{"formula": "Sr2NiSbO6", "sg": "I4/m", "xc": "HSE06", "theoretical bandgap [eV]": 1.31}
{"formula": "rock-salt strontia(100) surface", "sg": "Fm-3m", "xc": "r2SCAN", "ionization potential (IP) [eV]": 3.74}
{"formula": "Ba10Tb20O39(O2)", "sg": "Pm", "xc": "HSE06", "remark": "4f levels left out", "theoretical E_g^dir [eV]": 4.58}
{"formula": "La6Ga2Ge", "sg": "P-62m", "case": "(0001) surface", "xc": "r2SCAN", "γ_surf [J/m^2]": 0.84}
{"formula": "Hf7OsO16", "sg": "P1", "xc": "r2SCAN", "ρ_calc [g/cc]": 10.69, "crystal binding energy relative to isolated atoms [eV/atom]": 7.45}
{"formula": "lanthanum silver oxide (LaAgO2)", "sg": "R-3m", "xc": "r2SCAN", "ΔH_f [eV/atom]": -2.37}
{"formula": "CsRb(SH)(SeH)", "sg": "P4", "xc": "r2SCAN+rVV10", "ΔH_f [eV/atom]": -0.90}
{"formula": "Ba2BiSbO6", "sg": "C2/m", "xc": "r2SCAN", "V/N [Å³/atom]": 15.8, "experimental value": "volume = 15.54 Å³/atom (diffraction)"}
{"formula": "ZnGeO3", "sg": "C2/c", "xc": "HSE06", "net spin moment [μB/atom]": 0.00}
{"formula": "zinc tin tantalum oxide (Zn2Sn3Ta2O13)", "sg": "P-1", "xc": "r2SCAN", "net spin moment [μB/atom]": 0.00}
{"formula": "ordered Ga0.125Al0.875N", "sg": "Cm", "xc": "HSE06", "ΔH_f [eV/atom]": -1.39}
{"formula": "LaAc3O6", "sg": "P-3m1", "case": "(02-21) surface", "xc": "r2SCAN", "ionisation potential from a semi-local functional [eV]": 4.87, "semi-local DFT electron affinity (EA) [eV]": 0.80}
{"formula": "Ni-Au-In compound NiAu7In", "sg": "P312", "case": "slab: large", "xc": "r2SCAN", "remark": "+1.00 eV on another face", "O adsorption energy (r2SCAN) [eV]": 2.46}
{"formula": "palladium boride (Pd16B3)", "sg": "C2/c", "case": "(001) surface plane", "xc": "the study of adsorption in BEEF-vdW (on RPBE's structures)", "BEEF-vdW ensemble uncertainty in the H adsorption energy [eV]": 0.10, "BEEF-vdW ensemble uncertainty in the S adsorption energy [eV]": 0.25, "BEEF-vdW ensemble uncertainty in the adsorption energy difference between H and S [eV]": 0.22}
{"formula": "niobium nitride (Nb3N5)", "sg": "Cmcm", "xc": "r2SCAN, Reuss's bound at 300 K", "r2SCAN Reuss-averaged bulk modulus at 300 K [GPa]": 223.7}
{"formula": "KMgH2(BH4)", "sg": "Cmcm", "xc": "HSE06", "theoretical bandgap [eV]": 4.70}
{"formula": "NaTbMgHf2B5", "sg": "P-3m1", "xc": "r2SCAN+rVV10", "ΔH_f [eV/atom]": -0.73}
{"formula": "Zr30BeIn4Bi18N(10-10) surface", "sg": "P31m", "xc": "PBEsol", "E_vac − E_F [eV]": 4.06}
{"formula": "MnO(SeO4)", "sg": "C2/c", "xc": "r2SCAN+U+rVV10", "incompressibility [GPa]": 86}
{"formula": "magnesium beryllium fluoride (MgBe2F6)", "sg": "P43212", "xc": "HSE06", "theoretical bandgap [eV]": 9.43}
{"formula": "ordered AlSb0.5As0.5", "sg": "Pmn21", "xc": "HSE06", "theoretical E_g^dir [eV]": 1.35, "theoretical E_g (with SOC) [eV]": 1.27}
{"formula": "potassium mercury titanium telluride (K2HgTiTe4)", "sg": "I-42m", "xc": "HSE06", "theoretical E_g^dir [eV]": 2.12}
{"formula": "InAl3S4", "sg": "P2/m", "xc": "r2SCAN+rVV10", "theoretical bandgap [eV]": 1.67}
{"formula": "Zn9In(CN2)10", "sg": "P1", "xc": "r2SCAN", "V/N [Å³/atom]": 13.4}
{"formula": "zirconium tantalum carbide (Zr3Ta6C7)", "sg": "P-31m", "case": "isolated Cu impurity", "xc": "r2SCAN", "solution energy of Cu [eV]": 2.70, "Cu dissolution enthalpy under solute-saturated conditions [eV]": 2.70, "ΔV per Cu atom [Å3]": -1.2, "enthalpy of solution at saturation relative to that from the pure element [eV]": 0.00}
{"formula": "Ce-Sn compound Ce4Sn3", "sg": "I-43d", "xc": "r2SCAN+rVV10", "ρ_calc [g/cc]": 6.77, "crystal binding energy relative to isolated atoms [eV/atom]": 4.75, "density of states at the Fermi level [per eV per atom]": 0.06}
{"formula": "CdGeN2", "sg": "I-42d", "xc": "DD-RSH-CAM with spin-orbit coupling", "theoretical difference between the lowest direct and fundamental band gaps (E_dir − E_g) in DD-RSH-CAM [eV]": 0.00}
{"formula": "lutetium hafnium tungsten silicide (Lu2Hf2WSi4)", "sg": "Pnma", "xc": "r2SCAN", "theoretical bandgap [eV]": 0.00}
{"formula": "SnGe9", "sg": "I-4m2", "xc": "the study of doping limits (r2SCAN+rVV10, against HSE06's band edges)", "n-type doping limit below the conduction band minimum [eV]": -0.46, "p-type doping limit relative to the valence band maximum [eV]": -1.45}
{"formula": "barium cerium oxide (BaCe2O4)", "sg": "Cmcm", "xc": "r2SCAN", "remark": "the magnetic order is undecided", "net spin moment [μB/atom]": 0.00}
{"formula": "Ba3TeO6 (barium orthotellurate)", "sg": "R-3", "xc": "r2SCAN+rVV10", "net spin moment [μB/atom]": 0.00}
{"formula": "indium tin iodide (InSnI3)", "sg": "Pnma", "xc": "r2SCAN", "net spin moment [μB/atom]": 0.00}